DFT results

| Crystal | Space group | Functional | Volume [Å³/atom] | measured |
|---|---|---|---|---|
| Ba3Lu2Cu2O5Te2 | I4/mmm | SCAN | 19.5 | - |
| SrGd7Sc8HO15 | #8 | r2SCAN | 17.6 | - |
| Ca2CoSi | P4/nmm | r2SCAN | 24.6 | - |
| Ga9Ge2SiBiAs5 | #5 | r2SCAN | 23.6 | - |
| Mo3ReSi8 | #31 | r2SCAN | 14.0 | - |
| GeS2 | #165 | vdW-DF-cx | 20.6 | GeS2 (I-42d): volume = 22.88 Å³/atom (diffraction) |
| TlCu3O4 | P4/mmm | r²SCAN+U+rVV10 | 13.4 | - |
| Cu7Al2O10 | #2 | r²SCAN+U+rVV10 | 10.1 | - |